First-principles data

Calculations on orthorhombic CrCl2 in Pnnm with HSE06 yield a volume per atom of 25.1 Å³/atom. Experiment gives it a volume of 23.00 Å³/atom (diffraction).

Calculations on chalcopyrite InCuS2 in I-42d with RPBE yield a volume per atom of 22.7 Å³/atom. When InCuS2 (I-42d) is measured, the volume is 21.04 Å³/atom (diffraction).

With revPBE+D3, we obtain for tetragonal PbTl4Te3 in I4/mcm a volume per atom of 31.7 Å³/atom. As measured, it has a volume of 31.96 Å³/atom (diffraction).

With r2SCAN0, we obtain for orthorhombic PdSe2 in Pbca a volume per atom of 23.4 Å³/atom. Experiment gives it a volume of 21.20 Å³/atom (diffraction).

Calculations on gamma'-MoC in P6_3/mmc with AM05 yield a volume per atom of 10.2 Å³/atom.

With r2SCAN+D3, we obtain for triclinic SnAu2K2S4 in P-1 a volume per atom of 26.4 Å³/atom. As measured, it has a volume of 26.85 Å³/atom (diffraction).

With LAK, we obtain for L12 Rh3Nb a volume per atom of 15.1 Å³/atom. Experiment gives Rh3Nb (Pm-3m) a volume of 14.43 Å³/atom (diffraction).

With revTPSS, we obtain for cubic YbB6 in Pm-3m a volume per atom of 9.8 Å³/atom.

Calculations on D0a Ni3Nb with PBEsol yield a volume per atom of 11.9 Å³/atom. As measured, it has a volume of 12.44 Å³/atom (diffraction).

Calculations on Pb2V2O5(SeO3)2 in P-1 with MS2 yield a volume per atom of 14.0 Å³/atom. As measured, it has a volume of 14.04 Å³/atom (293 K, diffraction).

With RPBE, we obtain for γ-TiAl in P4/mmm a volume per atom of 16.6 Å³/atom.

Calculations on orthorhombic Th2S3 in Pnma with revPBE yield a volume per atom of 23.7 Å³/atom. When Th2S3 (Pnma) is measured, the volume is 23.61 Å³/atom (diffraction).

With r2SCAN+D3, we obtain for tetragonal Sc2Cu2Sr3O5S2 in I4/mmm a volume per atom of 15.1 Å³/atom. Measurements on Sc2Cu2Sr3O5S2 (I4/mmm) find a volume of 15.42 Å³/atom (diffraction).

With HSE06, we obtain for monoclinic Nb2Cs3AsSe11 in Cc a volume per atom of 33.8 Å³/atom. As measured, Nb2Cs3AsSe11 (Cc) has a volume of 31.08 Å³/atom (diffraction).

With r2SCAN+D4, we obtain for triclinic Mo10Ag6O33 in P-1 a volume per atom of 13.1 Å³/atom. Experimentally, it has a volume of 13.71 Å³/atom (diffraction).

Calculations on orthorhombic OsB2 in Pmmn with vdW-DF2 yield a volume per atom of 9.7 Å³/atom. Experiment gives OsB2 (Pmmn) a volume of 9.14 Å³/atom (diffraction).